Computed values

At the PBEsol level, Cl1 Li4 N1(11-20) (#166) (7.2 Å thin film) shows an electron affinity of 2.0 eV. At the PBEsol level, In2 P2 Sr1(11-20) (#194) (4.1 Å thin film) shows an electron affinity of 3.1 eV. According to PBE+D3, a sheet of β-GaSe (P63/mmc) (3 layers) has an electron affinity of 4.0 eV. In experiments on GaSe (phase not stated), the electron affinity is 3.35 eV. According to LDA, the (11-20) surface of Sr2H3I (P-3m1) (6.4 Å film) has an electron affinity of 1.7 eV. At the rVV10 level, Ge1 N2 Zn1(11-20) (#160) (9.7 Å thin film) shows an electron affinity of 5.3 eV. At the r²SCAN level, α-quartz SiO2(10-10) (5.7 Å thin film) shows an electron affinity of 4.8 eV. When SiO2 (phase not stated) is measured, the electron affinity is 0.9 eV. According to HSE06@PBE, the (10-10) surface of wurtzite MgSe (P63mc) (3.7 Å film) has an electron affinity of 2.8 eV. According to PBE0@PBE, O1 Zn1(10-10) (11.4 Å thin film) has an electron affinity of 4.6 eV. As measured, it has an electron affinity of 4.6 eV (single crystal, (10-10) face, sputtered and annealed, extrapolated to time zero after annealing, ARUPS). At the LDA level, a freestanding sheet of Hf1 S3 Te1 Zr1 (remark: doubtful) shows an electron affinity of 5.2 eV. According to PBE, Hg1 Se2 Zn1(11-20) (#156) (6.3 Å thin film) has an electron affinity of 4.3 eV. At the PBE level, As1 In2 P1(100) (#31) (8.6 Å thin film) shows an electron affinity of 4.1 eV. According to HSE06@PBE, Ga3 Li1 Na2 S3 Se3(10-10) (#157) (11.1 Å thin film) (remark: doubtful: the cells may differ in a second way, such as a distortion that only some of them made, so their differences needn't come from the stated change) has an electron affinity of 3.6 eV. At the HSE06 level, a freestanding sheet of Ga1 In1 S2 (#160) (2 layers thick) (remark: doubtful) shows an electron affinity of 3.9 eV. At the HSE06@PBE level, Hf1 O4 Zr1(110) (#88) (3.6 Å thin film) shows an electron affinity of 1.7 eV. According to HSE06, Se1 Zn1(110) (9.8 Å thin film) has an electron affinity of 3.2 eV. In the lab, it shows an electron affinity of 4.12 eV ((110) face, photoemission ionisation energy minus band gap). According to PBE0@PBE, the (110) surface of zinc-blende GaP (F-43m) (11.5 Å film) has an electron affinity of 3.7 eV. In the lab, the (110) surface of GaP (F-43m) shows an electron affinity of 3.45 eV (single crystal, (110) face, cleaved surface, approximate preliminary value, photoemission). At the revTPSS level, a freestanding sheet of Ga1 In3 S1 Se3 (remark: doubtful) shows an electron affinity of 4.4 eV. At the PBE level, Au2 O3(010) (#43) (9.6 Å thin film) shows an electron affinity of 6.3 eV. According to HSE03, cubic BAs(110) (#216) (11.8 Å thin film) has an electron affinity of 4.7 eV. At the PBE level, a sheet of SnPbO2 shows an electron affinity of 2.2 eV. According to LDA, Hf1 O4 Si1(110) (#141) (7.0 Å thin film) has an electron affinity of 3.8 eV. At the PBE level, zinc-blende AlP(110) (15.5 Å thin film) shows an electron affinity of 4.5 eV. At the LDA level, the (010) surface of Sc2In2AlN5 (Imm2) (9.2 Å film) shows an electron affinity of 3.6 eV. According to PBE, Se4 Te1 Zn5(100) (#119) (6.2 Å thin film) has an electron affinity of 3.8 eV.